Calculated properties

We ran r²SCAN on Zn$_4$S$_3$Te [R3m, #160] (ε_[0001] = -1.5%, uniaxial) (remark: without LO-TO splitting) and found that its highest zone-center phonon is 341 cm-1.
When TiSn2Se6 [P-31m] (on the lattice of TiSn2S6) is calculated with rVV10 (remark: without LO-TO splitting), the highest zone-center phonon is 270 cm-1.
When Ca$_2$InSbO$_6$ [C2/m, #12] ((100) biaxial strain, ε$_∥$ = +1.6%, ε$_⊥$ = 0) is calculated with r²SCAN (remark: without LO-TO splitting), the highest zone-center phonon is 709 cm-1.
We ran HSE06 on LiCu$_2$VSe$_4$ [P-42m, #111] (remark: without LO-TO splitting) and found that its highest zone-center phonon is 409 cm-1.
We ran GGA-PBEsol on stannite copper cadmium tin sulfide [I-42m, #121] (pressurized to 1.5 GPa) (remark: without LO-TO splitting) and found that its highest zone-center phonon is 348 cm-1.
We ran PET-OMat-S (machine-learned potential) on VTi$_2$SiC$_4$ [P3m1, #156] (ε_[11-20] = -1%, uniaxial) (remark: without LO-TO splitting) and found that its highest zone-center phonon is 754 cm-1.
We ran PET-MAD-S 1.6 (machine-learned potential) on Mg$_3$Zn$_2$STe$_4$ [Cm, #8] (in the Cd$_3$Zn$_2$STe$_4$ lattice) (remark: without LO-TO splitting) and found that its highest zone-center phonon is 304 cm-1.
When orthorhombic magnesium silicon nitride is calculated with r2SCAN+D4 (remark: without LO-TO splitting), the highest zone-center phonon is 974 cm-1. In the lab, it shows a highest zone-centre phonon of 1026 cm⁻¹ (wurtzite-derived orthorhombic, powder, Raman).
We ran GGA-PBEsol on chalcopyrite silver aluminum selenide (remark: without LO-TO splitting) and found that its highest zone-center phonon is 352 cm-1.
When MoW$_3$ [Immm, #71] ((010) in-plane biaxial strain of +2%) is calculated with GGA-PBEsol (remark: without LO-TO splitting), the highest zone-center phonon is 239 cm-1.
We ran B3LYP+SOC on ZnAl$_2$SiP$_4$ [I-42m, #121] (remark: without LO-TO splitting) and found that its highest zone-center phonon is 466 cm-1.
We ran r²SCAN on NbIrZn [Cmcm, #63] (remark: without LO-TO splitting) and found that its highest zone-center phonon is 260 cm-1.
We ran r²SCAN on Hf2PbC [P63/mmc] (remark: without LO-TO splitting) and found that its highest zone-center phonon is 584 cm-1.
When Ca$_2$MoInN [P4/mmm, #123] is calculated with GGA-PBEsol (remark: without LO-TO splitting), the highest zone-center phonon is 518 cm-1.
We ran rVV10 on TaPt2SSe5 [P3m1] (+0.8% biaxial strain in the (0001) plane) (remark: without LO-TO splitting) and found that its highest zone-center phonon is 298 cm-1.
We ran PET-OMAD-S (machine-learned potential) on In$_3$Al$_2$P$_4$Sb [Imm2, #44] (remark: without LO-TO splitting) and found that its highest zone-center phonon is 406 cm-1.